Simulation summary

compound, space group, system, functional, remark, theoretical band gap [eV], expt.
rhombohedral Sr2BiNbO6, "R-3, No. 148", lattice parameters set to Ba2BiNbO6 values, HSE06 hybrid DFT, -, 3.2, -
MgAl, Cmmm, on the lattice of MgZn, r2SCAN-L, -, 0.0, "unstrained MgAl (phase not stated): band gap = 0 eV (metallic, no gap)"
orthorhombic Ta2Nb3Bi, "Amm2, No. 38", -, r2SCAN meta-GGA, -, 0.0, -
trigonal WZrS2Se2, "P3m1, No. 156", (0001) in-plane biaxial strain of -0.8%, BEEF-vdW, -, 0.0, -
orthorhombic Ru4NiPdAl4, "Amm2, No. 38", uniaxial strain ∥ [001]: -0.5%, HSE06 hybrid DFT, -, 0.0, -
orthorhombic AlBNP, "Pmm2, No. 25", "(010)-plane biaxial strain: -3%, cell clamped out of plane", DFT-LDA, -, 0.0, -
cubic YbCo2, "Fd-3m, No. 227", (001) in-plane biaxial strain of +3%, SOGGA, 4f levels left out, 0.0, -
orthorhombic Ge2Sb2O, "Cmc2_1, No. 36", -, optB86b-vdW, doubtful: it relaxed to a cell whose proportions differ from the given one's by over 8%, 0.0, -
monoclinic SrZrAs2O8, "C2/m, No. 12", at a pressure of 8 GPa, LAK, -, 4.6, -
cubic YGaF6, "Fm-3m, No. 225", -, DD-r2SCANH, -, 13.1, -
orthorhombic VSe2, "Pbca, No. 61", -, HSE06 hybrid DFT, doubtful: it relaxed to a cell whose proportions differ from the given one's by over 8%, 0.0, -
monoclinic Ba6Co2NiGe3, "Cm, No. 8", -, HSEsol, -, 0.0, -
orthorhombic ZrNi5, "Cmmm, No. 65", -, AM05, -, 0.0, "ZrNi5 (AuBe5 type, F-43m): band gap = 0 eV (a metal, no gap)"
monoclinic BAl2N3, "Cc, No. 9", (100) in-plane biaxial strain of +2%, rev-vdW-DF2, -, 3.0, -
cubic NbPt3, "Pm-3m, No. 221", lattice parameters set to NbCo3 values, HSE06 hybrid DFT, -, 0.0, -
rhombohedral BiSb3STe5, "R3m, No. 160", -, rVV10, -, 0.2, -
orthorhombic ordered In0.5Ga0.5P, "Pmn2_1, No. 31", -, HISS, -, 2.1, "In0.5Ga0.5P (alloy, F-43m): band gap = 1.9 eV (295 K)"
monoclinic Ta5Ru, "C2/m, No. 12", -, HSE12s, -, 0.0, -
orthorhombic Se, "Cmcm, No. 63", -, MVS, -, 1.4, "Se (hexagonal, P3121): band gap = 1.74 eV (300 K, direct)"
A15 Nb3Ge, -, uniaxial strain ∥ [001]: +3%, OFR2, -, 0.0, "unstrained Nb3Ge (A15, Pm-3n): band gap = 0 eV (a metal, no gap)"
orthorhombic Mg2GeO4, "Imma, No. 74", lattice parameters set to Mg2SiO4 values, GW (G0W0@PBEsol), -, 6.2, "Mg2GeO4 (spinel, Fd-3m): optical gap = 5.1 eV (film, spectroscopic ellipsometry)"
trigonal ordered NaSe0.75S0.25, "P3m1, No. 156", -, PBE0, -, 2.3, -
tetragonal Ca2La4Pd5Pt, "I4/mmm, No. 139", -, r2SCAN meta-GGA, -, 0.0, -
HgB2C8N8, P-3m1, -, HSE06+D3(BJ), -, 6.5, -